Computed values

| Crystal | Space group | Case | Theory | Remark | Result | experiment |
|---|---|---|---|---|---|---|
| Cs2PdSe8 | I41/acd, no. 142 | - | r²SCAN0 | - | cell parameter a 15.159 Å; unit cell dimension c 13.141 Å | - |
| chalcopyrite AgGaS2 | I-42d | - | BLYP | - | longitudinal acoustic velocity (vL) 4.32 km s⁻¹; transverse elastic wave velocity 2.25 km s⁻¹; characteristic Debye temperature Θ 259 K | Debye temperature 255 K (T → 0 K) |
| SrGe2 | P-3m1 | - | revTPSS | - | formation enthalpy -0.6 eV per atom | - |
| corundum-type Mg4Ta2O9 | P-3c1, no. 165 | - | LDA | of the electrons alone, at long wavelengths | index of refraction 1.97; linear birefringence 0.0231 | - |
| Cr2O3 | R-3c | - | revPBE+D3 | - | ε(0) 15 | static permittivity 11.8 |
| kesterite Cu2ZnGeS4 | - | - | B3LYP | - | calculated electronic band gap 2.0 eV | band gap 2.07 eV (300 K, optical transmission) |
| Ni2HfGa | Fm-3m | - | r²SCAN | - | cohesive energy per atom 5.18 eV per atom | - |
| rock-salt LaTe | - | - | GGA-PBEsol | - | C33 162 GPa; C44 8.0 GPa; C66 8.0 GPa | - |
| KB3O5 | P21/c | - | AM05 | - | cell parameter a 9.466 Å; cell length b 6.697 Å; unit cell dimension c 21.268 Å; lattice angle β 93.92 degrees | - |
| Fe2TiO4 | Imma | - | vdW-DF-cx | - | cell parameter a 5.785 Å; cell length b 5.975 Å; unit cell dimension c 8.464 Å | - |
| siderite (FeCO3) | - | - | RPBE | - | spin magnetic moment of Fe 3.38 μB | ordered moment 5 μB (calcite type, for Fe, neutron diffraction) |
| Na2Ti2As2O | I4/mmm, no. 139 | - | HSE | - | calculated smallest valence-to-conduction band separation at the same k-point 0.57 eV | - |
| Sm2Mn3Sb4S12 | C2/m, no. 12 | - | SCAN | in its own antiferromagnetic order; 4f moments left out | total magnetic moment per atom 0.0 μB/atom | - |
| mullite-type BiMn2O5 | - | - | r²SCAN+D3 | - | formation enthalpy -1.9 eV per atom | - |
| Fe3Al2Si3O12 | Ia-3d, no. 230 | - | PBE+D3 | D3 may have made this false | formation enthalpy -2.3 eV per atom | formation enthalpy -5267 kJ/mol, or -2.7296 eV/atom (almandine, 298 K) |
| hexagonal Na3Sb | P63/mmc | - | HSE | - | calculated smallest valence-to-conduction band separation at the same k-point 0.98 eV | band gap 1.1 eV (hexagonal, n-type photocathode) |
| NdAlO3 | R-3c, no. 167 | - | GGA-PBEsol | - | cell parameter a 5.328 Å; unit cell dimension c 12.863 Å | a = 5.319, c = 12.91 Å (rhombohedral, hexagonal cell) |
| A15 Ti3Ir | Pm-3n, no. 223 | - | RPBE | - | average volume per atom 16 Å3/atom | volume 15.71 Å³/atom (diffraction) |
| Sr2Bi2O5 | Pnma, no. 62 | - | revPBE+D3 | - | cell parameter a 14.298 Å; cell length b 6.211 Å; unit cell dimension c 7.642 Å | a = 14.307 Å (powder XRD, on the paper's own axes) |
| perovskite KCoF3 | - | - | RPBE | - | ε(0) 10 | static permittivity 7.01 (infrared reflectivity fit) |
| fluorite-type TbO2 | - | explicit 4f valence electrons | PBEsol+U | - | calculated electronic band gap 0.0 eV | optical gap 2.0 eV (for charge transfer from O 2p to Tb 4f, at an unstated temperature, by diffuse reflectance) |
| Zn2Te3O8 | C2/c | - | revPBE | it relaxed far from the starting structure | formation enthalpy -1.0 eV per atom | formation enthalpy -1722 kJ/mol (powder, 298.15 K, acid-solution calorimetry in 5 N HCl) |
| Mn3O4 | I41/amd | - | MS2 | - | average volume per atom 11 Å3/atom | volume 11.22 Å³/atom (diffraction) |
| CsOs2O6 | Fd-3m | - | r²SCAN | - | cohesive energy per atom 5.10 eV per atom | - |